{"formula": "Ta", "sg": "Im-3m", "case": "-0.5% biaxial strain in the (111) plane", "measured": "unstrained Ta (Im-3m): volume 18.01 Å³/atom (diffraction)", "xc": "GAM", "volume [Å^3/atom]": 18.2}
{"formula": "C4H4N8", "sg": "No. 14", "measured": "volume 10.39 Å³/atom (93 K, diffraction)", "xc": "PET-MAD-S 1.6+D3(BJ) (machine-learned potential)", "volume [Å^3/atom]": 10.1}
{"formula": "PdNiSi", "sg": "P4/nmm", "xc": "rMS-RPBEl", "volume [Å^3/atom]": 12.5}
{"formula": "SiS", "sg": "No. 36", "xc": "r2SCAN+D3(BJ)", "volume [Å^3/atom]": 22.1}
{"formula": "RbErS2", "sg": "No. 166", "case": "-1% [1-100] uniaxial strain", "measured": "unstrained RbErS2 (R-3m): volume 26.67 Å³/atom (293 K, diffraction)", "xc": "DFT (PBEsol)", "volume [Å^3/atom]": 26.2}
{"formula": "La2AgAs2O", "sg": "No. 12", "case": "+1.6% [001] uniaxial strain", "xc": "DFT (PBEsol)", "volume [Å^3/atom]": 21.7}
{"formula": "C16H16N2S4", "sg": "P-1", "case": "at 2 GPa", "xc": "HSE06+D3", "volume [Å^3/atom]": 9.6}
{"formula": "Sn5Ge10Pb", "sg": "No. 156", "case": "-2% isotropic strain within the (0001) plane", "xc": "DFT (PBEsol)", "volume [Å^3/atom]": 26.6}
{"formula": "C7BrF4N", "sg": "Pna21", "measured": "volume 14.34 Å³/atom (180 K, diffraction)", "xc": "r2SCAN+D3(BJ)+SOC", "volume [Å^3/atom]": 13.9}
{"formula": "Cd6S5Te", "sg": "No. 146", "xc": "DFT (r2SCAN)", "volume [Å^3/atom]": 26.9}
{"formula": "Ta2CrMn3", "sg": "No. 166", "case": "120° spin configuration", "xc": "DFT (LDA)", "remark": "doubtful", "volume [Å^3/atom]": 12.6}
{"formula": "Pd5Ni7", "sg": "No. 65", "xc": "DFT (PBEsol)", "volume [Å^3/atom]": 12.3}
{"formula": "Ta4N5", "sg": "I4/m", "xc": "DFT (PBEsol)", "volume [Å^3/atom]": 11.0}
{"formula": "MoAu8", "sg": "No. 139", "xc": "MACE-MPA-0 (machine-learned potential)", "remark": "doubtful: it relaxed to a cell whose proportions differ from the given one's by over 8%", "volume [Å^3/atom]": 17.8}
{"formula": "Co6PtNi2", "sg": "No. 164", "xc": "HISS", "remark": "doubtful", "volume [Å^3/atom]": 13.0}
{"formula": "NiPtTe10", "sg": "No. 12", "case": "+1% isotropic strain within the (001) plane", "xc": "DFT (r2SCAN)", "volume [Å^3/atom]": 29.9}
{"formula": "AsO2", "sg": "No. 53", "case": "1.5 GPa", "measured": "AsO2 (Pnma) at ambient pressure: volume 13.63 Å³/atom (diffraction)", "xc": "vdW-DF-C09", "remark": "doubtful: it relaxed to a cell whose proportions differ from the given one's by over 8%", "volume [Å^3/atom]": 13.4}
{"formula": "YIn2AlN4", "sg": "No. 139", "xc": "PET-MAD-S 1.6 (machine-learned potential)", "volume [Å^3/atom]": 12.2}
{"formula": "α-Mg2C3", "xc": "DFT (PBEsol)", "volume [Å^3/atom]": 12.5}
{"formula": "NaAgGa2S4", "sg": "I-42m", "xc": "MACE-MPA-0 (machine-learned potential)", "volume [Å^3/atom]": 22.9}
{"formula": "Li5HF4", "sg": "R-3m", "xc": "PET-MAD-S 1.6 (machine-learned potential)", "volume [Å^3/atom]": 8.0}
{"formula": "Ca2LaAgSe4", "sg": "No. 65", "xc": "DFT (PBEsol)", "volume [Å^3/atom]": 25.4}
{"formula": "NbW3Mo", "sg": "Fmm2", "case": "+2% uniaxial strain along [010]", "xc": "DFT (r2SCAN)", "volume [Å^3/atom]": 16.4}
{"formula": "NbPt2", "sg": "No. 71", "measured": "volume 15.60 Å³/atom (diffraction)", "xc": "WC", "volume [Å^3/atom]": 15.7}
{"formula": "ordered Y2Hf1.5Zr1.5O9", "sg": "No. 8", "case": "2.5 GPa", "xc": "DFT (PBEsol)", "volume [Å^3/atom]": 13.7}
{"formula": "Gd2CN2O2", "sg": "No. 164", "case": "-0.8% isotropic strain within the (0001) plane", "xc": "DFT (r2SCAN)", "volume [Å^3/atom]": 14.4}
{"formula": "CaCdC2O6", "sg": "No. 148", "xc": "DFT (r2SCAN)", "volume [Å^3/atom]": 11.9}
{"formula": "ScPd4ZnGa2", "sg": "No. 119", "xc": "DFT (PBEsol)", "volume [Å^3/atom]": 14.8}
{"formula": "W3Ni4", "sg": "No. 139", "xc": "DFT (PBEsol)", "volume [Å^3/atom]": 12.7}
{"formula": "Fe4AlSi3", "sg": "No. 123", "case": "-1.6% isotropic strain within the (100) plane", "xc": "DFT (r2SCAN)", "volume [Å^3/atom]": 10.2}
{"formula": "C19H14F6N2", "sg": "P-1", "case": "at 0.5 GPa", "measured": "C19H14F6N2 (P-1) at ambient pressure: volume 10.38 Å³/atom (90 K, diffraction)", "xc": "r2SCAN+D3(BJ)", "remark": "doubtful: the cell isn't fully relaxed", "volume [Å^3/atom]": 9.6}
{"formula": "Al5N2As2Sb", "sg": "No. 160", "xc": "PET-OMAD-S (machine-learned potential)", "volume [Å^3/atom]": 18.2}